DFT results

Task: estimate the DFT (PBE) result for CuInOS [Pmm2].
Answer: density 5.284 g/cm³, mean distance to the nearest neighbour 2.175 Å, lattice constant a 3.719 Å, lattice constant b 3.824 Å, lattice constant c 5.003 Å and mean distance from the Cu site to its 2 nearest neighbours 2.197 Å

Q: What does DFT (r2SCAN) give for tetragonal lutetium tantalate [P$\bar{4}$m2]?
A: The density is 10.44 g/cm³, the mean distance to the nearest neighbour is 2.068 Å, the lattice constant a is 3.541 Å, the lattice constant c is 5.326 Å and the mean distance from the Lu site to its 4 nearest neighbours is 2.134 Å.
Measurements on LuTaO4 (phase not stated) find a density of 9.75 g/cm³.

Q: What does DFT (r2SCAN) give for Na2PdI6 [I4/mmm]?
A: The density is 4.530 g/cm³, the mean distance to the nearest neighbour is 2.964 Å, the lattice constant a is 8.716 Å, the lattice constant c is 8.819 Å and the mean distance from the Na site to its 8 nearest neighbours is 3.814 Å.

Q: What does DFT (PBEsol) give for monoclinic intermetallic TaNbBi$_{2}$ [Pc]?
A: The density is 12.85 g/cm³, the mean distance to the nearest neighbour is 2.847 Å, the lattice constant a is 5.372 Å, the lattice constant b is 5.373 Å, the lattice constant c is 6.754 Å and the β of the conventional cell is 113.4 °.

Task: estimate the DFT (PBEsol) result for CuPt-ordered In$_{2}$PAs [R3m].
Answer: density 5.198 g/cm³, mean distance to the nearest neighbour 2.570 Å, lattice constant a 4.231 Å, lattice constant c 20.74 Å and mean distance from the In site to its 4 nearest neighbours 2.592 Å

Q: What does DFT (PBEsol) give for trigonal Zn$_{3}$CaS$_{3}$Se [P3m1]?
A: The density is 3.806 g/cm³, the mean distance to the nearest neighbour is 2.369 Å, the lattice constant a is 3.943 Å, the lattice constant c is 13.33 Å and the mean distance from the Ca site to its 4 nearest neighbours is 2.656 Å.

Q: What does DFT (PBE) give for monoclinic intermetallic NiMo [P2/m]?
A: The density is 9.648 g/cm³, the mean distance to the nearest neighbour is 2.595 Å, the lattice constant a is 4.699 Å, the lattice constant b is 2.604 Å, the lattice constant c is 8.782 Å and the β of the conventional cell is 97.83 °.

Q: What does DFT (PBE) give for CdZrN2 [R-3m]?
A: The density is 7.313 g/cm³, the mean distance to the nearest neighbour is 2.304 Å, the lattice constant a is 3.339 Å, the lattice constant c is 16.34 Å and the mean distance from the Cd site to its 6 nearest neighbours is 2.492 Å.

Task: estimate the DFT (PBEsol) result for ZrNbN2 [Pmm2].
Answer: density 7.783 g/cm³, mean distance to the nearest neighbour 2.230 Å, lattice constant a 2.871 Å, lattice constant b 3.014 Å, lattice constant c 5.231 Å and mean distance from the Zr site to its 6 nearest neighbours 2.284 Å

Task: estimate the DFT (PBEsol) result for triclinic Hf$_{3}$ZrO$_{8}$ (hafnium zirconium oxide) [P$\bar{1}$] (P$\bar{1}$ configuration, 46% heteroatomic pairs).
Answer: density 9.182 g/cm³, mean distance to the nearest neighbour 2.070 Å, lattice constant a 6.680 Å, lattice constant b 7.252 Å and lattice constant c 7.262 Å

Task: estimate the DFT (PBE) result for rhombohedral gallium sesquisulfide [R$\bar{3}$c].
Answer: density 4.179 g/cm³, mean distance to the nearest neighbour 2.415 Å, lattice constant a 6.210 Å, lattice constant c 16.82 Å and mean distance from the Ga site to its 6 nearest neighbours 2.491 Å
In the lab, Ga2S3 (Cc) shows a density of 3.7 g/cm³.

Task: estimate the DFT (r2SCAN) result for rutile-type tungsten dioxide.
Answer: density 10.76 g/cm³, mean distance to the nearest neighbour 1.968 Å, lattice constant a 4.980 Å, lattice constant c 2.686 Å and mean distance from the W site to its 6 nearest neighbours 2.025 Å
As measured, WO2 (P21/c) has a density of 10.8 g/cm³.

Q: What does DFT (PBE) give for LaYF6 [P2/m]?
A: The density is 4.291 g/cm³, the lattice constant a is 4.532 Å and the β of the conventional cell is 90.31 °.

Task: estimate the DFT (r2SCAN) result for trigonal Pb$_{4}$Nb$_{2}$O$_{9}$ (lead niobium oxide) [P$\bar{3}$m1].
Answer: density 8.048 g/cm³, mean distance to the nearest neighbour 2.118 Å, lattice constant a 5.829 Å, lattice constant c 8.124 Å and mean distance from the Pb site to its first shell of neighbours 2.767 Å

Q: What does DFT (PBEsol) give for CaF2-type nickel disilicide (ε_[001] = -2%, uniaxial)?
A: The density is 4.896 g/cm³, the mean distance to the nearest neighbour is 2.331 Å, the shortest distance from Si to its first shell of neighbours is 2.331 Å, the longest distance from Si to its first shell of neighbours is 2.331 Å and the mean transverse strain is 0.821 %.
When unstrained NiSi2 (Fm-3m) is measured, the density is 4.83 g/cm³.

Task: estimate the DFT (PBE) result for tetragonal Cu$_{2}$MnSnTe$_{4}$ (copper manganese tin telluride) [I$\bar{4}$2m].
Answer: density 5.640 g/cm³, mean distance to the nearest neighbour 2.646 Å, lattice constant a 6.207 Å, lattice constant c 12.40 Å and mean distance from the Te site to its 4 nearest neighbours 2.691 Å
Experiment gives it a = 6.049, c = 12.098 Å (tetragonal).

Task: estimate the DFT (PBEsol) result for cubic intermetallic Mo$_{6}$PtAl [Pm$\bar{3}$] (-0.8% isotropic strain within the (110) plane).
Answer: density 11.07 g/cm³, mean distance to the nearest neighbour 2.504 Å, shortest distance from Al to its first shell of neighbours 2.737 Å, longest distance from Al to its first shell of neighbours 2.766 Å and strain normal to the (110) plane 0.686 %

Task: estimate the DFT (PBEsol) result for cubic perovskite potassium manganese trifluoride [Pm$\bar{3}$m] (ferromagnetic (110) sheets with alternating magnetization).
Answer: density 3.469 g/cm³ and mean distance to the nearest neighbour 2.255 Å
As measured, KMnF3 (perovskite, Pm-3m) has a density of 3.42 g/cm³.

Task: estimate the DFT (PBEsol) result for monoclinic zirconium orthosilicate [P2].
Answer: density 2.685 g/cm³, mean distance to the nearest neighbour 1.714 Å, lattice constant a 5.746 Å, lattice constant b 6.206 Å, lattice constant c 9.544 Å and β of the conventional cell 92.13 °
In the lab, ZrSiO4 (zircon, I41/amd) shows a density of 4.65 g/cm³ (high-type zircon).

Q: What does DFT (r2SCAN) give for Li4HfCO6 [C2]?
A: The density is 4.042 g/cm³, the mean distance to the nearest neighbour is 1.689 Å, the lattice constant a is 10.12 Å, the lattice constant b is 5.355 Å, the lattice constant c is 5.791 Å and the β of the conventional cell is 124.6 °.

Q: What does DFT (PBE) give for trigonal Rb$_{2}$ReF$_{6}$ (rubidium rhenium fluoride) [P$\bar{3}$m1]?
A: The density is 4.844 g/cm³, the mean distance to the nearest neighbour is 2.218 Å, the lattice constant a is 6.156 Å, the lattice constant c is 4.921 Å and the mean distance from the Re site to its 6 nearest neighbours is 1.980 Å.
When it is measured, a = 6.01, c = 4.77 Å (trigonal).

Task: estimate the PBE+D3(BJ) result for rhombohedral Bi$_{3}$SbS$_{6}$ [R$\bar{3}$m].
Answer: density 6.242 g/cm³, mean distance to the nearest neighbour 2.734 Å, lattice constant a 7.963 Å, lattice constant c 27.36 Å and mean distance from the S site to its first shell of neighbours 2.829 Å

Task: estimate the rev-vdW-DF2 result for trigonal MoWSTe$_{3}$ [P3m1].
Answer: density 8.257 g/cm³, mean distance to the nearest neighbour 2.634 Å, lattice constant a 3.436 Å, lattice constant c 13.67 Å and mean distance from the W site to its 3 nearest neighbours 2.461 Å

Q: What does DFT (PBEsol) give for monoclinic CuKH$_{2}$O$_{2}$ [Pm]?
A: The density is 3.268 g/cm³, the mean distance to the nearest neighbour is 1.417 Å, the lattice constant a is 3.144 Å, the lattice constant b is 3.722 Å, the lattice constant c is 6.090 Å and the β of the conventional cell is 103.0 °.

Task: estimate the DFT (LDA) result for rhombohedral Sc$_{3}$GaO$_{6}$ (scandium gallium oxide) [R32] (R32 configuration, 38% heteroatomic pairs).
Answer: density 4.613 g/cm³, mean distance to the nearest neighbour 1.996 Å, lattice constant a 5.196 Å and lattice constant c 27.77 Å

Task: estimate the DFT (PBE) result for B2 MgAg [Pm$\bar{3}$m].
Answer: density 5.924 g/cm³, mean distance to the nearest neighbour 2.887 Å, lattice constant a 3.334 Å and mean distance from the Mg site to its 8 nearest neighbours 2.887 Å
As measured, MgAg (Pm-3m) has a density of 6.05 g/cm³ (beta', single crystal, 250 K) and a = 3.313 Å (295 K).

Task: estimate the rev-vdW-DF2 result for monoclinic TiPS$_{3}$ [C2/m].
Answer: density 3.067 g/cm³, mean distance to the nearest neighbour 2.157 Å, lattice constant a 5.906 Å, lattice constant b 10.22 Å, lattice constant c 6.579 Å and β of the conventional cell 107.4 °

Task: estimate the PBE+D3(BJ) result for monoclinic Mo$_{2}$S$_{3}$Se [Pm].
Answer: density 5.713 g/cm³, mean distance to the nearest neighbour 2.420 Å, lattice constant a 5.510 Å, lattice constant b 3.184 Å, lattice constant c 6.350 Å and β of the conventional cell 106.7 °

Task: estimate the DFT (r2SCAN) result for boron subarsenide (B$_{6}$As).
Answer: density 3.590 g/cm³, mean distance to the nearest neighbour 1.786 Å, lattice constant a 6.135 Å, lattice constant c 11.90 Å and mean distance from the As site to its 3 nearest neighbours 1.998 Å
When it is measured, the density is 3.58 g/cm³ (rhombohedral) and a = 6.135, c = 11.894 Å (rhombohedral, alpha-boron related, hexagonal setting, powder X-ray diffraction).

Q: What does DFT (LDA) give for hexagonal potassium telluride [P6$_{3}$/mmc]?
A: The density is 3.353 g/cm³, the mean distance to the nearest neighbour is 3.403 Å, the lattice constant a is 5.666 Å, the lattice constant c is 7.331 Å and the mean distance from the Te site to its 3 nearest neighbours is 3.271 Å.
When K2Te (Fm-3m) is measured, the density is 2.5 g/cm³.

Task: estimate the DFT (PBEsol) result for monoclinic intermetallic Ni$_{3}$Al$_{4}$ [Cm].
Answer: density 5.231 g/cm³, mean distance to the nearest neighbour 2.416 Å, lattice constant a 8.710 Å, lattice constant b 2.777 Å, lattice constant c 7.455 Å and β of the conventional cell 90.61 °

Task: estimate the PBE+D3(BJ) result for trigonal ZrSSe [P3m1].
Answer: density 4.849 g/cm³, mean distance to the nearest neighbour 2.598 Å, lattice constant a 3.686 Å, lattice constant c 5.885 Å and mean distance from the Zr site to its 6 nearest neighbours 2.622 Å